First-principles data

Crystal	Symmetry	System	Functional	Remark	Result	lab value
tetragonal AlIn2NSb2	I-4m2	-1% equibiaxial strain in (001)	PBEsol	-	atomic volume 25.3 Å^3/atom	-
tetragonal ZnSnCdO3	P4mm	-	LDA+U	-	density of states N(E) averaged over approximately EF ± 0.4 eV 0.135 states/eV per atom	-
Sc6InN7	C2/m	+6.75% shear strain between [010] and [100]	PBE	-	E(ε) − E(0) 25.91 meV per atom; shearing stress (τ) 10.50 GPa	-
B2NP	R3m	+0.75% biaxial strain in the (0001) plane	PET-OMAD-S (machine-learned potential)	-	frequency of the lowest Γ-point optical mode (negative values denote imaginary frequencies) 290.9 cm^-1	-
hexagonal ordered W0.5Mo0.5Ru3	P-6m2	uniaxial strain ε = +2% along [0001]	PET-OMAD-S (machine-learned potential)	-	E(ε) − E(0) 8.031 meV per atom; tension-positive uniaxial stress 9.232 GPa	-
GaIn5Se6	-	two-dimensional (2D) nanosheet	r2SCAN	-	calculated band gap 1.89 eV	-
trigonal ordered K0.5Li0.5NbSe2	P-3m1	uniaxial strain ε = +1% along [11-20]	HSE06@PBE	-	calculated band gap 1.02 eV	-
cubic YNaCs2Cl6	Fm-3m	-	PBEsol	-	atomic volume 30.2 Å^3/atom	volume = 30.97 Å³/atom (diffraction)
monoclinic Nb2YLaO8	C2	+4.5% equibiaxial strain in (010)	PBEsol	-	atomic volume 13.5 Å^3/atom	-
orthorhombic RuTiPb2O6	Pmm2	-1.6% equibiaxial strain in (001)	HSE06	-	largest on-site spin moment 1.099 Bohr magnetons	-
orthorhombic NiPdS2	Pmm2	-	PET-OMat-S (machine-learned potential)	-	VRH shear modulus G 19.65 GPa; E_VRH 55.23 GPa; ν_VRH 0.405; polycrystalline P-wave velocity 4.772 km/s; shear sound speed (polycrystalline) 1.903 km/s; Debye temperature ΘD from the average sound velocity 247.0 K	-
InGaAlAs3	P3m1	-	PBEsol	without LO-TO splitting	ω_max(Γ) 354 cm^-1	-
TiRuCoNi	F-43m	-	r2SCAN	-	total magnetic moment per atom 0.70 μB per atom	-
CuPt-ordered Ga0.5Al0.5As	-	uniaxial strain ε = +1.2% along [0001]	PBE	-	calculated minimum direct band gap 0.623 eV	-
trigonal ordered Hg0.125Zn0.875S0.75Te0.25	P3m1	-	SevenNet-0 (machine-learned potential)	-	VRH shear modulus G 19.36 GPa; E_VRH 52.29 GPa; elastic stiffness constant C11 84.70 GPa; elastic stiffness constant C12 48.67 GPa; elastic stiffness constant C13 39.30 GPa; elastic stiffness constant C33 101.9 GPa	-
trigonal SnGeCO	P3m1	-	MACE-MPA-0 (machine-learned potential)	-	E_f 0.05 eV atom⁻¹	-
zinc-blende GeC	-	-	LDA	-	estimated Vickers hardness (empirical correlation) 25.49 GPa; polycrystalline P-wave velocity 8.291 km/s; shear sound speed (polycrystalline) 5.241 km/s; Debye temperature ΘD from the average sound velocity 762.0 K	-
hexagonal CuAu2	P63/mmc	-	PBE	-	calculated band gap 0.00 eV	-
hexagonal Ni2In	P63/mmc	-	LDA	-	atomic volume 12.9 Å^3/atom	volume = 13.56 Å³/atom (diffraction)
trigonal InY2N3	P-3m1	-	PBEsol	-	electron effective mass m* 0.28 m_e	-
MoS2	-	sheet, +2.4% biaxial strain in its plane	RPBE	-	electron effective mass m* 0.42 m_e	-
Rb2Cr4O7	Cm	-	r2SCAN	-	total magnetic moment per atom 0.92 μB per atom	-
trigonal Sn7Si5	P3m1	external pressure of 1.5 GPa	PBEsol	-	volume change -2.587 %	-
orthorhombic NbMo2TiO8	Cmmm	external pressure of 4 GPa	PBE	-	atomic volume 11.1 Å^3/atom	-